LiMgH3 (R3c), neutral Li-on-Mg antisite, 70-atom cell | r²SCAN | total spin moment ms of the cell: 1 μ_B | max. atomic spin moment ms: 0.050 μ_B
W2MoGeSi5 (Cm), neutral Si vacancy (next to 3 Ge, 1 Mo, 2 Si and 4 W), 27-atom cell | r²SCAN | average outward breathing displacement of the defect's nearest neighbours: -0.012 Å | largest displacement magnitude among host-lattice atoms: 0.184 Å
AlGa3NAs3 (#8) | GGA-PBE (remark: doubtful: the gap is so narrow that the bands may be inverted) | hole effective mass (harmonic mean over directions): 0.113 mₑ
Si6CSn5 (#8) | GGA-PBE | computed band gap: 0.00 eV
HfZr4C2N3 (#8), neutral N vacancy (V_N) (site 3 of 3), relative to the pure elements, supercell of 30 atoms | r²SCAN (remark: doubtful: it includes the strain energy of another functional's geometry) | formation enthalpy: 3.57 eV
NbCo2SbS2 (#31), (100)-oriented surface, film thickness 3.6 Å | GGA-PBEsol | surface energy σ: 0.90 J/m²
NbMoS4 (#160), neutral S vacancy (V_S) (site 3 of 4), 24 atoms per supercell | PBE+D3(BJ) | DOS near EF (about ±0.4 eV): 0.466 states/eV per atom
chalcopyrite magnesium silicon arsenide (#122), (110)-oriented surface, film thickness 4.2 Å | GGA-PBEsol | computed Eg^dir: 1.232 eV [experiment: bulk MgSiAs2 (I-42d): band gap 1.83 eV]
β-TaNO (#14), Ge-for-N substitution (Ge_N), 1-in-8 replacement | GGA-PBE | ΔE_sub: 7.22 eV
In2SiS (#160) | DFT-LDA | a-axis length: 4.256 Å | unit cell dimension c: 20.09 Å | density: 4.582 g/cm3 | mean NN distance: 2.548 Å | min. internuclear distance: 2.510 Å
Pt3Al7 (#229) | GGA-PBE (remark: doubtful: the k-mesh, or the interpolation on it, may be too coarse) | DOS near EF (about ±0.4 eV): 0.255 states/eV per atom
Pb2SSe (R-3m), As substituting for Se, 1 in 7 | GGA-PBEsol | ΔE_sub: 1.28 eV
ordered GeSe0.5Te0.5 (#26), freestanding sheet, 1L | DFT-LDA | ionization potential: 4.61 eV
Sr4As2O (#139), (100)-oriented surface, film thickness 9.7 Å | r²SCAN | computed Eg^dir: 0.738 eV
ordered Ga0.8Al0.2P (#44), (100)-oriented surface, film thickness 7.8 Å | PBE0@PBE | CBM depth below vacuum: 3.55 eV
YAl2N3 (#11) | r²SCAN | a-axis length: 5.658 Å | length of lattice vector b: 3.047 Å | unit cell dimension c: 7.517 Å
InTe (R3m), sheet, 1 layer | revPBE+D3(BJ) | ionization potential: 5.37 eV
ordered Al0.75Ga0.25P (#8), (010)-oriented surface, film thickness 7.7 Å | GGA-PBEsol | surface energy σ: 0.86 J/m²
ZrTi2FeNi2 (#11), (010)-oriented surface, film thickness 4.1 Å | GGA-PBEsol (remark: doubtful) | electron work function: 3.87 eV
LiH (lithium hydride) (#166), neutral Li self-interstitial (Li_i), -2.4% biaxial (111) strain, 54-atom supercell, H-rich conditions | r²SCAN+rVV10 (remark: doubtful: it includes the strain energy of another functional's geometry) | formation enthalpy: 4.20 eV
ordered In0.6Al0.4P0.8As0.2 (#160) | PBEsol+D3(BJ) | hole effective mass (harmonic mean over directions): 0.220 mₑ
WVS2Se2 (P3m1), neutral Se-on-S antisite (next to 3 V), 24-atom cell, from the pure elements | PET-OMat-S (machine-learned potential) (remark: doubtful: it includes the strain energy of another functional's geometry) | formation enthalpy: 0.43 eV
HfO2 (P42/nmc), (100) surface, 9.0 Å film | PW91 | ionization potential: 5.08 eV
ZrVF6 (#139) | r²SCAN | a-axis length: 5.755 Å | unit cell dimension c: 8.137 Å